Calculated properties

At the HSE06@PBE level, zinc-blende CdTe (F-43m) (-0.75% equibiaxial strain in (001)) shows a calculated E<sub>g</sub> of 1.35 eV. Measurements on unstrained CdTe (F-43m) find a band gap of 1.45 eV (298 K).

According to PBEsol, Co5Pd (R32) (-1% uniaxial strain along [1-100]) has a unit-cell edge length a of 4.339 angstrom, a unit-cell edge length c of 12.18 angstrom, a density ρ of 9.991 g/cc, a mean nearest-neighbour distance of 2.470 angstrom, a smallest first-neighbour distance of cobalt of 2.448 angstrom and a longest Co–X distance (X = first-shell neighbor) of 2.550 angstrom.

According to PBE+D4, gray As (R-3m) has a V/N of 20.9 Å³ per atom. When As (R-3m) is measured, the volume is 21.33 Å³/atom (78 K, diffraction).

At the PBE level, KYS<sub>2</sub> (R-3m) shows a lowest q = 0 optical phonon frequency ν<sub>opt</sub> (minus sign if imaginary) of 99.30 cm⁻¹, a mean high-frequency relative permittivity of 4.783, a n<sub>∞</sub> (orientational average) of 2.187 and an extraordinary minus ordinary refractive index of -0.284.

At the rev-vdW-DF2 level, Zr<sub>2</sub>MoRu<sub>3</sub>Si<sub>3</sub> (Amm2) shows a V/N of 15.3 Å³ per atom.

At the LDA level, chalcopyrite CuAlSe<sub>2</sub> shows a V/N of 20.7 Å³ per atom. In experiments on CuAlSe2 (I-42d), the volume is 21.54 Å³/atom (diffraction).

According to PBEsol, Sc<sub>2</sub>In<sub>2</sub>GaN<sub>5</sub> (R3m) (-0.5% equibiaxial strain in (0001)) has a CBM effective mass of 0.36 m_e.

According to r2SCAN, defect chalcopyrite CdGa<sub>2</sub>Se<sub>4</sub> (I-4) (-3% equibiaxial strain in (001)) has a CBM effective mass of 0.17 m_e. As measured, unstrained CdGa2Se4 (I-4) has an electron mass of 0.14 m_e (single crystal, 13 K, analysis of measured exciton spectra).